## MgPdTe$_{4}$ (P2$_{1}$/c), -0.5% (010) biaxial strain
PET-MAD-S 1.6 (machine-learned potential) results
volume: 27.3 Å³/atom

## O$_{8}$Si$_{3}$Ti (C2/m)
HSE06 results
calculated smallest direct gap: 3.493 eV

## SSeSn (P6$_{3}$mc)
PBE+D3 results
calculated band gap: 0.60 eV
expt.: SSeSn (alloy, P-3m1): band gap 1.59 eV (nanostructure, diffuse reflectance)

## ZnSiO3 (Ibam), +1.5% uniaxial strain along [100]
PET-OMat-S (machine-learned potential) results
volume: 14.4 Å³/atom
expt.: unstrained ZnSiO3 (C2/c): volume 11.05 Å³/atom (diffraction)